compound	symmetry	system	measured	method	remark	result
W2S3Se	P3m1	-	-	PBE+D3(BJ)	-	length of lattice vector a 3.184 angstrom; unit cell dimension c 12.29 angstrom; crystallographic density D_x 8.352 g cm⁻³; ⟨d_NN⟩ 2.430 angstrom; shortest Se–neighbor distance in the first coordination shell 2.527 angstrom; d_max from Se to its first coordination shell 2.527 angstrom
MgHgI4	P-4m2	-	-	HSE06@PBE	-	calculated energy band gap 2.7 eV
LaSiGeTaO8	I-4m2	biaxial ε_∥ = +1.5%, (100) plane	-	GGA-PBE	doubtful	CBM effective mass 2.20 m0
Sn2PbSi5	Cmm2	lattice fixed to that of Sn2GeSi5	-	GGA-PBE	-	⟨d_NN⟩ 2.441 angstrom; avg. NN distance at the Pb site (4 neighbors) 2.660 angstrom
TiGeSi2O8	Immm	biaxial ε_∥ = -2%, (100) plane	-	HSE06 hybrid DFT	-	calculated energy band gap 3.4 eV
Ta2W2Se7Te	P1	+2.4% [001] uniaxial strain	-	revTPSS	-	calculated energy band gap 0.0 eV
SnPbSi6	R3m	-0.5% biaxial strain in the (0001) plane	-	GGA-PBE	-	average volume per atom 24 Å3/atom
Ca4GeN4	P21/c	-	-	r2SCAN meta-GGA	-	CBM effective mass 0.38 m0
Ga2In2AsSb3	Pm	biaxial ε_∥ = -1%, (100) plane	-	r2SCAN meta-GGA	-	average volume per atom 30 Å3/atom
IrP3	Im-3	lattice fixed to that of IrAs3	-	GGA-PBEsol	-	ν_VRH 0.065; longitudinal wave velocity of the polycrystalline aggregate 5.567 km/s; speed of sound (shear waves, polycrystal) 3.798 km/s; elastic Debye temperature θ_D 461.1 K
ScBN2	Pmma	-	-	rev-vdW-DF2	-	crystallographic density D_x 3.480 g cm⁻³; ⟨d_NN⟩ 1.616 angstrom; length of lattice vector a 4.824 angstrom; lattice parameter b 2.845 angstrom; unit cell dimension c 5.827 angstrom; avg. NN distance at the Sc site (3 neighbors) 2.049 angstrom
ZrMoC2	P4/mmm	uniaxial strain ∥ [001]: +2.25%, transverse dimensions constant	-	DFT-LDA	-	mean density of states in a window of roughly ±0.2 eV centred on E_F 0.435 states/eV per atom; average Fermi velocity 6.116 10⁵ m/s
beta′-AgZn	Pm-3m	+2.25% [110] uniaxial strain	unstrained AgZn (Pm-3m): volume 15.72 Å³/atom (diffraction)	GGA-PBEsol	doubtful: the k-mesh, or the interpolation on it, may be too coarse	average volume per atom 15 Å3/atom
MgZn3O4	P3m1	-	-	GGA-PBE	without LO-TO splitting	highest optical phonon frequency at Γ 571 1/cm
SiO2	P6222	biaxial ε_∥ = +1.5%, (0001) plane	unstrained SiO2 (P6222): volume 13.23 Å³/atom (diffraction)	GGA-PBEsol	-	average volume per atom 14 Å3/atom
Hg2Cd2O3S	P4/mmm	-	-	MACE-MPA-0 (machine-learned potential)	-	average volume per atom 16 Å3/atom
AgCuO	Cmme	P = 5 GPa	-	HSE06 hybrid DFT	doubtful: the step to a band edge, which was taken from another method's bands, may not hold here	calculated energy band gap 0.7 eV
ZnSn3O4	P4mm	P = 4.5 GPa	-	r²SCAN+rVV10	-	average volume per atom 15 Å3/atom
SnGe2Te3	P1	P1 order with 50% unlike pairs	-	HSE06 hybrid DFT	-	calculated energy band gap 0.4 eV
Si	Pm-3m	-	Si (cubic, Fd-3m): density 2.328 g/cm³ (300 K)	GGA-PBE	-	crystallographic density D_x 2.870 g cm⁻³; ⟨d_NN⟩ 2.533 angstrom; length of lattice vector a 2.533 angstrom; avg. NN distance at the Si site (6 neighbors) 2.533 angstrom
Sc4InAl2GaN8	P2/m	+2% uniaxial strain along [010], other dimensions held	-	GGA-PBEsol	-	⟨d_NN⟩ 2.150 angstrom; shortest N–neighbor distance in the first coordination shell 2.097 angstrom; d_max from N to its first coordination shell 2.326 angstrom
HfGeZr2O8	P-42m	-	-	PBE0@PBE	-	calculated energy band gap 6.6 eV
LuAu2B2C	I4/mmm	-	-	PW91	-	formation energy per atom -0.1 eV per atom
MgZnSn2O6	R3	-	-	rigid-ion Morse (force field)	-	elastic stiffness coefficient c44 47.17 GPa; ν_VRH 0.312; longitudinal wave velocity of the polycrystalline aggregate 6.158 km/s; speed of sound (shear waves, polycrystal) 3.221 km/s; elastic Debye temperature θ_D 477.6 K